r2SCAN run on MoNb4Ta2C7 [R-3m] finished: E_f = -0.6 eV per atom
EAM (force field) run on Co4Fe(101) [I4/m], d_slab = 7.6 Å finished: surface energy γ = 2.2 J/m²
PBEsol run on NpNaCO5(100) [Pmn21], d_slab = 4.9 Å finished: E_vac − E_CBM = 3.1 eV
r2SCAN run on AgZrHf2N [P2/m], As(N) center, 1 out of 6 (remark: doubtful) finished: energy of substitution = 5.3 eV
r2SCAN run on Pd3Pt2Fe4(100) [C2/m], d_slab = 8.0 Å finished: density of states N(E) averaged over approximately E_F ± 0.2 eV = 0.753 states/eV per atom, spin polarization around the Fermi energy = -68.50 %, largest single-site spin moment (m_max) = 3.407 μ_B
HSE06 run on ScNi2Ge2 [I4/mmm], (100) surface, 5.8 Å film (remark: doubtful: it includes the strain energy of another functional's geometry) finished: surface energy γ = 1.7 J/m²
r2SCAN run on HfPd4In3 [I4/mmm], neutral In-on-Pd antisite, 32-atom cell finished: average outward displacement of the defect's nearest neighbors = 0.052 Å, largest displacement of a host atom = 0.166 Å
r2SCAN run on NbFrF6(11-20) [R-3], d_slab = 4.1 Å (remark: doubtful: this method may have relaxed the cell to another structure than the given one) finished: IP = 9.7 eV
HSE06+D3(BJ) run on Sn2Ti2SSe7 [Cm], two-dimensional structure, 1 monolayer (remark: doubtful: it includes the strain energy of another functional's geometry) finished: E_f = -0.7 eV per atom
HSE06 run on RbBr2Cl(010) [Cm], d_slab = 7.7 Å finished: IP = 6.7 eV
PBEsol run on TaPd3 [Pmmn] finished: mean atomic volume = 15 Å^3/atom [experiment: TaPd3 (I4/mmm): volume 15.01 Å³/atom (diffraction)]
HISS run on GdNbO4 [C2/c] finished: net magnetic moment μ = 1.2 Bohr magnetons per atom
LDA run on CuCaAs(11-20) [P-6m2], d_slab = 10.2 Å (remark: doubtful: it includes the strain energy of another functional's geometry) finished: surface energy γ = 1.2 J/m²
vdW-DF3-opt2 run on Ga5As3Se3 [Pmm2] finished: calculated width of the largest electronic gap close to E_F = 0.310 eV, calculated HOMO-LUMO gap = 0.310 eV [experiment: Ga2.5As1.5Se1.5 (alloy, sphalerite, F-43m): band gap 1.6 eV (conductivity and Hall vs temperature)]
PBEsol run on NiPdLaGe2 [P4/nmm] finished: minimum optical phonon frequency ω_min at the Γ point (imaginary modes negative) = 82.09 cm⁻¹
HSE06 run on yttrium fluoroselenide(100) [P4/nmm], d_slab = 11.5 Å finished: IP = 5.8 eV